Calculations on Hg6S3SeTe2 (space group #156) with PET-OMat-S (machine-learned potential) (remark: without LO-TO splitting) yield a maximum zone-center phonon frequency (no LO-TO splitting) of 250 1/cm.

Calculations on Ag3Cu3AlSn (space group Pm) (+2.4% biaxial strain in the (001) plane) with DFT (PBE) yield a volume of 16.4 A^3/atom.

Calculations on ZrVSi2 (space group #47) with DFT-LDA yield a DOS within ~0.2 eV of E_F of 0.731 states/eV per atom and a Fermi-surface average of v_F of 3.743 10⁵ m/s.

Calculations on WMoSe4 (space group #187) (under uniaxial strain of -2.25% in the [0001] direction, other dimensions fixed) with GFN1-xTB (tight binding) (remark: without LO-TO splitting) yield a maximum zone-center phonon frequency (no LO-TO splitting) of 306 1/cm.

With HSE06@PBE, we obtain for MgZn2O3 (space group #156) (under uniaxial strain of -3% in the [1-100] direction, other dimensions fixed) a calculated E_g (direct) of 3.113 eV. Measurements on MgZn2O3 (alloy, P63mc) find a band gap of 3.99 eV (film, optical transmission).

Calculations on SiO2 (space group #141) with DFT (PBE) yield a lowest zone-centre optic mode frequency (negative when imaginary) of 332.6 1/cm and a mean electronic dielectric constant ε_∞ of 3.256. As measured, SiO2 (amorphous) has an electronic permittivity of 2.15 (high-frequency dielectric constant).

With DFT (PBE), we obtain for Na2SeO4 (space group #70) (+0.8% [001] uniaxial strain) a total energy per atom referenced to zero strain of 0.183 meV/atom and a uniaxial stress σ (positive in tension) of 0.612 GPa.

With DFT-LDA, we obtain for In3GaAl2P6 (space group #156) (remark: without LO-TO splitting) a maximum zone-center phonon frequency (no LO-TO splitting) of 455 1/cm.

With HSE06 hybrid DFT, we obtain for zinc-blende InN a calculated E_g (direct) of 0.524 eV. In the lab, it shows a band gap of 0.61 eV (zincblende, direct).

Calculations on Na2Sr6BiSbO12 (space group R-3) with SevenNet-l3i5 (machine-learned potential) yield a ΔH_f of -2.24 eV per atom.

With TPSS, we obtain for B2 TaRu (space group Pm-3m) (remark: doubtful: it includes the strain energy of another functional's geometry) an energy difference ΔE with respect to the P4/mmm phase of 32.32 meV/atom.

With SevenNet-l3i5+D3(BJ) (machine-learned potential), we obtain for InGaO3 (space group #148) (+2% isotropic strain within the (0001) plane) a volume of 11.7 A^3/atom. As measured, unstrained InGaO3 (P63/mmc) has a volume of 11.42 Å³/atom (diffraction).

Calculations on orthorhombic MgSiN2 (space group #33) (under uniaxial strain of +3% in the [100] direction, other dimensions fixed) with HSE06@PBE yield a calculated E_g of 5.17 eV. In experiments on unstrained MgSiN2 (wurtzite-type superstructure, orthorhombic, Pna21), the band gap is 5.6 eV (powder, X-ray absorption and emission spectroscopy).

Calculations on Ta2WN3 (space group #174) with MACE-MPA-0 (machine-learned potential) yield a volume of 10.8 A^3/atom.

Calculations on Lu3V2Si3 (space group Cmcm) with DFT (PBE) yield a maximum spin magnetic moment on a single atom of 0.220 μB.

With r²SCAN+D3(BJ)+SOC, we obtain for AlBNSb (space group P-6m2) (remark: without LO-TO splitting) a maximum zone-center phonon frequency (no LO-TO splitting) of 956 1/cm.

Calculations on cubic ThO2 (+5.4% shear, axes [001] and [110]) with vdW-DF-cx yield a calculated E_g of 4.41 eV. Measurements on unstrained ThO2 (fluorite (cubic), Fm-3m) find a band gap of 5.4 eV (single crystal, spectroscopic ellipsometry).

With DFT (PBE), we obtain for BiSbN2Cl2 (space group #65) (1.5 GPa) a volume of 19.8 A^3/atom.

With SevenNet-0 (machine-learned potential), we obtain for TiCoSi (space group #189) (ε_biax = +1% in the (0001) plane, all other strains zero) a lowest zone-centre optic mode frequency (negative when imaginary) of 100.6 1/cm.

Calculations on GeSi3 (space group Cmcm) (+4.5% uniaxial strain along [001]) with r2SCAN meta-GGA yield a maximum distance from Ge to its first-shell neighbors of 2.436 Å and a mean strain normal to the load axis of -0.883 %.

With DFT (PBE), we obtain for SnCSi6 (space group #111) (-0.5% isotropic strain within the (001) plane) an a-axis lattice constant of 5.351 Å, a c-axis length of 5.277 Å, a ρ of 3.288 g/cm^3, an average nearest-neighbour interatomic distance of 2.171 Å, a d_min(Si–first shell) of 2.023 Å and a maximum distance from Si to its first-shell neighbors of 2.373 Å.

Calculations on ScYAl2O6 (space group P-3m1) with DFT (PBE) yield a lowest zone-centre optic mode frequency (negative when imaginary) of 119.3 1/cm, a mean electronic dielectric constant ε_∞ of 3.968, a long-wavelength index of refraction (isotropic average) of 1.992 and a Δn (n_e − n_o) of -0.057.

With DFT (PBEsol), we obtain for SnC (space group P63mc) a volume of 15.9 A^3/atom.

With MACE-MPA-0 (machine-learned potential), we obtain for Sn2InTaO6 (space group #123) a volume of 14.1 A^3/atom.